Computed values

[PBEsol] RuTaCN (P-6, No. 174): electronic density of states near the Fermi level (within about 0.4 eV) = 0.609 states/eV per atom
[HSE06@PBE] SnCs₂GeI₆ (P4/m, No. 83), uniaxial [100] strain of -1%: calculated minimum direct band gap = 0.646 eV [expt.: SnCs2GeI6 (alloy, R3m): band gap = 1.5 eV (film, optical absorption)]
[PBE] SnAl (P-6m2, No. 187), uniaxial [0001] strain of -3%: mean atomic volume = 25.1 A^3/atom
[PBE] WO3 (Pm-3m): calculated bandgap energy = 0.59 eV [expt.: WO3 (phase not stated): band gap = 2.8 eV (orthorhombic)]
[PBE] AlGa₃As₄ (Pmm2, No. 25), (100) in-plane biaxial strain of -1%: electron band mass = 0.04 m₀
[r²SCAN] Pd₄Se₃S₅ (R3, No. 146): a-axis length = 8.575 Å, cell length c = 10.43 Å, mass density = 6.173 g/cm³, average distance from each atom to its closest neighbor = 2.276 Å, minimum first-shell coordination distance d_min of Se = 2.213 Å, longest Se–X distance (X = first-shell neighbor) = 2.213 Å
[GW (G₀W₀@PBEsol)] rock salt sodium bromide: calculated bandgap energy = 6.65 eV [expt.: band gap = 7.7 eV (single crystal)]
[PBE] As2S3, sheet, on the lattice of As2Se3: ionization energy = 5.74 eV
[PBEsol] WLi₈O₆ (R-3, No. 148), biaxially strained by +3% in the (0001) plane, cell otherwise fixed: energy relative to the unstrained structure = 10.62 meV atom⁻¹, average in-plane stress (tensile positive) = 6.763 GPa
[PBEsol] NbHf₃ (Pmm2, No. 25), in the Hf₃Zr lattice: average distance from each atom to its closest neighbor = 3.073 Å, mean Nb-site bond distance (CN = 12) = 3.131 Å
[LDA] delafossite copper indium oxide, (10-10) in-plane biaxial strain of +1%: mean atomic volume = 13.5 A^3/atom [expt.: unstrained CuInO2 (R-3m): volume = 13.60 Å³/atom (diffraction)]
[SevenNet-l3i5 (machine-learned potential)] Al₂AsN (P-4m2, No. 115) (remark: doubtful: it relaxed to a cell whose proportions differ from the given one's by over 8%): formation energy per atom = -0.64 eV/atom
[PBEsol] Co₅NbTa₂Ti₂ (P4/mmm, No. 123), (110) in-plane biaxial strain of -1.5%: electronic density of states near the Fermi level (within about 0.2 eV) = 1.153 states/eV per atom, average in-plane stress (tensile positive) = -3.118 GPa
[PBE] GaInTeSe (P2/m, No. 10), uniaxial [001] strain of +1.6%: mean atomic volume = 26.7 A^3/atom
[LDA] Sc₂Sb₂S₃Te₃ (Cm, No. 8): hole effective mass mh* harmonically averaged over directions = 0.384 m₀
[r²SCAN] ZnMn₆GeC₂ (P4/mmm, No. 123), uniaxial [001] strain of +0.5%: magnetic moment per atom = 1.26 μB per atom